| Formula | Space group | System | experiment | Theory | Remark | Result |
|---|---|---|---|---|---|---|
| LiCaRuGa3 | R3m | -0.75% biaxial strain in the (0001) plane | - | DFT (r2SCAN) | - | frequency of the lowest Γ-point optical mode (negative values denote imaginary frequencies) 114.9 cm-1 |
| Na2In3Br5 | C2/m | - | - | DFT (PBEsol) | - | bulk elastic modulus 18 GPa |
| TiPt4Al3 | P4/mmm | on the lattice of TiRh4Al3 | - | HSEsol | - | calculated Eg 0.00 eV |
| Zr6AlGa2C3 | C2/m | - | - | HSE03 | - | volume 17.0 Å^3/atom |
| TiIrSi | P-62m | - | - | DFT (r2SCAN) | - | density of states within about 0.2 eV of the Fermi energy 0.572 states/eV per atom |
| FeCo | Amm2 | - | FeCo (Pm-3m): volume = 11.66 Å³/atom (diffraction) | HISS | doubtful: it relaxed to a cell whose proportions differ from the given one's by over 8% | volume 12.9 Å^3/atom |
| Hf2ZrPbSe8 | P3m1 | - | - | r2SCAN+D3(BJ) | - | calculated lowest direct band-gap energy E_dir 0.616 eV |
| Cu2Sn | P-3m1 | - | - | PET-OMAD-S (machine-learned potential) | doubtful | E_f 0.13 eV/atom |
| SrYAl4 | F-43m | +0.5% biaxial strain in the (110) plane | - | DFT (r2SCAN) | - | volume 21.8 Å^3/atom |
| PdRh3 | P-6m2 | - | - | DFT (r2SCAN) | - | density of states within about 0.2 eV of the Fermi energy 1.748 states/eV per atom; mean Fermi velocity ⟨vF⟩ 3.148 10⁵ m/s; free-carrier plasma energy averaged over all directions 6.793 eV; intraband plasma energy for polarisation parallel to the basal plane 6.753 eV; c-axis unscreened plasma energy 6.871 eV; orientationally averaged ρλ figure of merit 4.627 10⁻¹⁶ Ω m² |
| Sc3Tl2InSe6 | C2/m | - | - | PET-MAD-S 1.6 (machine-learned potential) | - | E_f -1.44 eV/atom |
| TaZrCrRu | P4mm | - | - | hybrid DFT (HSE06) | - | magnetization M 0.22 μ_B/atom |